{"formula": "Y2TaNbO8", "sg": "Pnc2", "case": "under 12 GPa pressure", "xc": "PBE0@PBE", "theoretical bandgap energy [eV]": 5.8}
{"formula": "KBaP", "sg": "F-43m", "case": "-1.2% biaxial strain in the (110) plane", "xc": "LDA", "theoretical bandgap energy [eV]": 1.1}
{"formula": "Mn2Ga2S5", "sg": "P-3m1", "case": "FM state", "observed": "Mn2Ga2S5 (P-3m1): band gap 1.58 eV (powder, diffuse reflectance)", "xc": "LDA", "theoretical bandgap energy [eV]": 0.0}
{"formula": "CGa4Cl6O", "sg": "R3m", "xc": "SCAN0", "theoretical bandgap energy [eV]": 4.6}